Computed values

trirutile CuTa2O6, -1.5% strain applied along the [110] axis
functional: DFT (r2SCAN)
total magnetic moment per atom: 0.11 μB per atom

CaCr4Au (space group P21/m)
functional: DFT (PBE)
total magnetic moment per atom: 0.00 μB per atom

Fe3Sn2 (space group R-3m), +3% biaxial strain in the (0001) plane
functional: DFT (PBEsol)
total magnetic moment per atom: 1.21 μB per atom
measured: Fe3Sn2 (R-3m): net moment = 1.26 μB/atom (roughly, at 5 K, by magnetometry, on a single crystal)

CrSCl (space group No. 59)
functional: HSEsol
total magnetic moment per atom: 1.00 μB per atom

MnPtAu2 (space group No. 123)
functional: DFT-LDA
remark: not the ground state
total magnetic moment per atom: 1.19 μB per atom

DyCo3B2 (space group No. 191)
functional: PBEsol+SOC
total magnetic moment per atom: 0.85 μB per atom
measured: saturation moment per atom = 1.267 μB (5 K, SQUID magnetometry)

Ba2OsP2 (space group No. 139)
functional: DFT (r2SCAN)
total magnetic moment per atom: 0.06 μB per atom

LaCoPtSi2 (space group No. 129), opposite spins on successive (100) layers
functional: DFT (PBEsol)
remark: doubtful
total magnetic moment per atom: 0.00 μB per atom

ZrVS2Se2 (space group P-3m1), +2% biaxial strain in the (0001) plane
functional: rev-vdW-DF2
total magnetic moment per atom: 0.17 μB per atom

Ti3SnO (space group No. 221)
functional: MS-B86bl
total magnetic moment per atom: 0.61 μB per atom

O′3-type Na3SbCo2O6, moments aligned ↑↑↓
functional: DFT (r2SCAN)
total magnetic moment per atom: 0.17 μB per atom

UZnGa (space group No. 194)
functional: PBEsol+SOC
total magnetic moment per atom: 0.64 μB per atom

Cr2O3 (space group No. 71), moments aligned ↑↑↓
functional: HISS
total magnetic moment per atom: 0.40 μB per atom

InCr4NiSe8 (space group F-43m)
functional: hybrid DFT (HSE06)
remark: doubtful
total magnetic moment per atom: 0.78 μB per atom

MnAlSn (space group No. 129), moments aligned ↑↑↓↓
functional: DFT (PBEsol)
total magnetic moment per atom: 0.00 μB per atom

MnWSe4 (space group No. 13)
functional: DFT (r2SCAN)
total magnetic moment per atom: 0.46 μB per atom

NiIn2SnO6 (space group No. 146)
functional: DFT (r2SCAN)
total magnetic moment per atom: 0.20 μB per atom

Hf2TaTiO8 (space group No. 21)
functional: hybrid DFT (HSE06)
total magnetic moment per atom: 0.08 μB per atom

CoPtBr6 (space group No. 12), opposite spins on successive (001) layers
functional: r²SCAN+rVV10
total magnetic moment per atom: 0.00 μB per atom

VPd4Au3 (space group No. 69)
functional: DFT (PBEsol)
total magnetic moment per atom: 0.00 μB per atom

MoFe2B4 (space group No. 71)
functional: DFT (PBEsol)
total magnetic moment per atom: 0.20 μB per atom

CoFe5 (space group No. 38), +0.8% strain applied along the [100] axis
functional: DFT (r2SCAN)
total magnetic moment per atom: 2.41 μB per atom

Ti2Fe3Co2 (space group No. 8)
functional: DFT (PBEsol)
remark: doubtful
total magnetic moment per atom: 1.09 μB per atom

CdMnSSe (space group No. 25), opposite spins on successive (010) layers
functional: PBEsol+U+SOC
total magnetic moment per atom: 0.00 μB per atom

CoMn2TaO6 (space group No. 1)
functional: r²SCANh
total magnetic moment per atom: 0.20 μB per atom

SmNi2Sb2 (space group I4/mmm)
functional: DFT (PBEsol)
remark: not the ground state
total magnetic moment per atom: 1.15 μB per atom

D03 Fe3Ge
functional: BEEF-vdW
total magnetic moment per atom: 1.32 μB per atom
measured: saturation moment per atom = 1.323 μB (saturation magnetisation)

Pt5Ni (space group No. 65)
functional: DFT (r2SCAN)
total magnetic moment per atom: 0.36 μB per atom

Co2CrGaO6 (space group No. 146)
functional: PBEsol+SOC
total magnetic moment per atom: 0.30 μB per atom

Cr2FeGaN (space group No. 123), ε_biax = +1.2% in the (001) plane
functional: DFT-LDA
total magnetic moment per atom: 0.29 μB per atom

Cu4CoSn2S7 (space group No. 5)
functional: hybrid DFT (HSE06)
remark: not the ground state
total magnetic moment per atom: 0.21 μB per atom

RuYF6 (space group R-3m)
functional: DFT (PBEsol)
total magnetic moment per atom: 0.12 μB per atom